formula	space group	system	functional	remark	result	experimental value
Cu3Sn	P6_3/mmc	ε_biax = -1.5% in the (11-20) plane	DFT-LDA	-	V/N 13.4 Å³/atom	unstrained Cu3Sn (Cmcm): volume 14.29 Å³/atom (293 K, diffraction)
Ba2AlNbO6	Fm-3m	-	WC	-	calculated band gap 3.05 eV	-
ordered Sn0.5Ge0.5S0.25Se0.5Te0.25	Pmm2	-	PET-MAD-S 1.6 (machine-learned potential)	-	lowest q = 0 optical phonon frequency ν_opt (minus sign if imaginary) -133.6 cm-1	-
BeHgS2	Cm	ε_biax = -0.75% in the (001) plane	r²SCAN	without LO-TO splitting	highest-frequency Γ mode without LO–TO splitting 555 cm-1	-
Sn7Si3	R3m	-	DFT-LDA	-	ΔEf 0.11 eV atom⁻¹	-
CsClF6	R-3	ε_biax = -0.8% in the (0001) plane	SevenNet-l3i5 (machine-learned potential)	-	elastic strain energy 0.129 meV/atom; average in-plane stress (tensile positive) -0.138 GPa	-
Ca3ZnAl3Ge2	P-62m	-	GGA-PBEsol	-	elastic constant C33 117.5 GPa; elastic constant C44 56.66 GPa; Poisson's ratio (Voigt–Reuss–Hill average) 0.214; isotropic aggregate VP 5.641 km/s; vt (polycrystal) 3.402 km/s; θD from elastic constants 410.3 K	-
Nb2CSb MAX phase	-	-	r²SCAN	-	density of states within about 0.2 eV of the Fermi energy 0.511 states/eV per atom	-
Fe6BSi2	P-62m	-	MACE-MPA-0 (machine-learned potential)	-	elastic constant C44 126.0 GPa; ω_max(Γ) of the simulation cell 477.2 cm-1; Poisson's ratio (Voigt–Reuss–Hill average) 0.310; isotropic aggregate VP 6.468 km/s; vt (polycrystal) 3.396 km/s; θD from elastic constants 517.4 K	-
NiAs-type IrSn	-	P = 6 GPa	r²SCAN	-	density of states within about 0.2 eV of the Fermi energy 0.346 states/eV per atom; average vF 8.713 10⁵ m/s	-
BeHg3S4	I-42m	-	revTPSS	doubtful: it includes the strain energy of another functional's geometry	ΔEf -0.30 eV atom⁻¹	-
Cd3ZnS3Se	P3m1	-	DFT-LDA	-	lowest q = 0 optical phonon frequency ν_opt (minus sign if imaginary) 29.57 cm-1	-
CaCu2Sn	R-3m	-	r²SCAN	-	V/N 20.7 Å³/atom	-
FrRbK2OBr2	I4mm	-	r2SCAN+D3(BJ)-ATM	without LO-TO splitting	highest-frequency Γ mode without LO–TO splitting 262 cm-1	-
AuCu7	Fm-3m	-	GGA-PBEsol	-	lowest q = 0 optical phonon frequency ν_opt (minus sign if imaginary) 86.70 cm-1; electron-phonon coupling parameter 0.139; electron MFP at 300 K 31.72 nm	-
GaB2P2Sb	P3m1	-	PET-MAD-S 1.6 (machine-learned potential)	-	ΔEf -0.05 eV atom⁻¹	-
Hf3ZnAl3Si2	P-62m	-	DFT-LDA	-	V/N 15.8 Å³/atom	-
Tl2HgSiSe4	I-42m	+1.2% shear strain between [110] and [001]	r²SCAN	-	elastic strain energy 0.101 meV/atom; shear stress 0.100 GPa	-
Nb2O5	Pmmn	-	HSE	-	calculated smallest direct gap 4.505 eV	Nb2O5 (orthorhombic T-phase, Pbam): band gap 3.42 eV (powder, UV-vis spectroscopy)
ordered CaZn0.5Cd0.5Si	C2/m	-	PET-MAD-S 1.6 (machine-learned potential)	doubtful: the cell and its end members may not have kept one structure	ΔH_mix relative to CaZnSi (P63/mmc) and CaCdSi (P63/mmc) 7.083 meV/atom	-
Ba2AlAsO6	Fm-3m	-	M11-L	-	calculated smallest direct gap 0.936 eV	-
Cd2OTe	I-42d	ε_biax = -1.5% in the (001) plane	GGA-PBEsol	-	lowest q = 0 optical phonon frequency ν_opt (minus sign if imaginary) 37.42 cm-1	-
B2CS	I-42d	-	HSE	-	calculated smallest direct gap 2.238 eV; hole eff. mass (directional harmonic avg.) 0.328 m_e	-
Y2Rh2Cu	Immm	-	HSE	-	V/N 19.3 Å³/atom	-
Zr5Sn	Cmmm	-	SOGGA11	-	ΔEf -0.30 eV atom⁻¹	-
Li2CdSiSe2STe	Cm	-	r²SCAN	-	ΔEf -0.92 eV atom⁻¹	-
BaSbBiO6	P312	-	r2SCAN+D3(BJ)-ATM	doubtful	hole eff. mass (directional harmonic avg.) 5.139 m_e	-
LiInSSe	I2_12_12_1	-	GGA-PBEsol	-	lowest q = 0 optical phonon frequency ν_opt (minus sign if imaginary) 70.42 cm-1; orientationally averaged electronic relative permittivity εr,∞ 5.649; direction-averaged n(0) 2.377	-
Ba2Bi3	Immm	-	PET-OMat-S (machine-learned potential)	-	ΔEf -0.75 eV atom⁻¹	-
HgGeF6	R-3	-	RPA@r2SCAN	doubtful: it includes the strain energy of another functional's geometry	ΔEf -2.17 eV atom⁻¹	-
Mn3BiI3	Pm	-	r²SCAN	not the ground state; doubtful: it relaxed to a cell whose proportions differ from the given one's by over 8%; without LO-TO splitting	highest-frequency Γ mode without LO–TO splitting 203 cm-1	-
SrAu2ZnGa	I-4m2	-	HSE	-	calculated band gap 0.00 eV	-